Computed values

Q: What does PBE0 give for KLiPbF6 (P-31c)?
A: The E_f is -2.50 eV atom⁻¹.

Task: estimate the DFT-r2SCAN result for Mn3Zn11 (Immm).
Answer: E_f -0.03 eV atom⁻¹

Task: estimate the PBE0 result for Sr24Ca7MnO32 (R3m).
Answer: E_f -2.77 eV atom⁻¹

Task: estimate the DFT-r2SCAN result for V3B4 (Immm) (spin-restricted).
Answer: E_f -0.88 eV atom⁻¹
Experimentally, V3B4 (Immm) has a formation enthalpy of -486.6 kJ/mol (298 K).

Task: estimate the DFT-PBEsol result for Zr4PdCd (P4/mmm).
Answer: E_f -0.31 eV atom⁻¹

Q: What does DFT-r2SCAN give for CaIrZn3 (Pnma)?
A: The E_f is -0.34 eV atom⁻¹.

Task: estimate the DFT-PBEsol result for TiGa2 (I41/amd).
Answer: E_f -0.50 eV atom⁻¹

Q: What does r2SCAN+rVV10 give for Ag18Bi5AuSe18 (P1)?
A: The E_f is -0.16 eV atom⁻¹.

Q: What does DFT-r2SCAN give for Tl2Zr(BO3)2 (R-3m)?
A: The E_f is -2.45 eV atom⁻¹.

Q: What does DFT-HSE06 give for Zn2GaO2N (Cmc21)?
A: The E_f is -1.21 eV atom⁻¹.

Q: What does DFT-r2SCAN give for AgB3O5 (Pna21)?
A: The E_f is -2.18 eV atom⁻¹.

Task: estimate the DFT-r2SCAN result for HfAsSe (Immm).
Answer: E_f -1.20 eV atom⁻¹

Task: estimate the DFT-r2SCAN result for β-silver gallium oxide.
Answer: E_f -1.32 eV atom⁻¹

Q: What does DFT-r2SCAN give for MnIr5 (P2/m)?
A: The E_f is -0.16 eV atom⁻¹.

Task: estimate the DFT-r2SCAN result for PaMnSi (Pnma).
Answer: E_f -0.47 eV atom⁻¹

Task: estimate the DFT-r2SCAN result for La4Mg3O9 (Cc).
Answer: E_f -3.21 eV atom⁻¹

Task: estimate the r2SCAN+rVV10 result for LiCuSe2 (P21/c).
Answer: E_f -0.49 eV atom⁻¹

Task: estimate the HSE06+D3 result for BaTe2O6 (Cmcm).
Answer: E_f -1.63 eV atom⁻¹

Q: What does r2SCAN+rVV10 give for Ag3MnF7 (P4/mbm)?
A: The E_f is -1.87 eV atom⁻¹.

Task: estimate the r2SCAN+rVV10 result for ZrCd7Zn8Sn16Sb32 (P-4).
Answer: E_f -0.05 eV atom⁻¹

Task: estimate the r2SCAN+rVV10 result for Bi24NbSb7Te48 (P1).
Answer: E_f -0.18 eV atom⁻¹

Q: What does r2SCAN+rVV10 give for MgSb2O6 (magnesium antimonate) (P-31m)?
A: The E_f is -1.95 eV atom⁻¹.
In experiments on MgSb2O6 (P42/mnm), the formation enthalpy is -1733 kJ/mol (at 298 K, from the Gibbs energy and entropy).

Task: estimate the DFT-r2SCAN result for Ti3MoIr2 (P-3m1).
Answer: E_f -0.86 eV atom⁻¹

Q: What does DFT-r2SCAN give for Nb2MnFe3 (P63/mmc)?
A: The E_f is -0.03 eV atom⁻¹.

Q: What does DFT-r2SCAN give for HfMn6Si6 (P6/mmm)?
A: The E_f is -0.43 eV atom⁻¹.

Task: estimate the DFT-HSE06 result for Cu2GeSe2S (Cc).
Answer: E_f -0.39 eV atom⁻¹

Task: estimate the DFT-r2SCAN result for Sc8PtIn23 (P4/mmm).
Answer: E_f -0.43 eV atom⁻¹

Q: What does DFT-r2SCAN give for PtTiO4 (I41md)?
A: The E_f is -1.96 eV atom⁻¹.

Task: estimate the DFT-r2SCAN result for Tc3Fe9Co (P1).
Answer: E_f 0.02 eV atom⁻¹

Q: What does DFT-PBEsol give for orthorhombic palladium monosilicide?
A: The E_f is -0.63 eV atom⁻¹.
Experiment gives it a formation enthalpy of -57.8 kJ/mol.

Task: estimate the r2SCAN+rVV10 result for K3Au3Sb2 (R-3m).
Answer: E_f -0.51 eV atom⁻¹

Task: estimate the DFT-r2SCAN result for SrPdCd4 (Cmcm).
Answer: E_f -0.35 eV atom⁻¹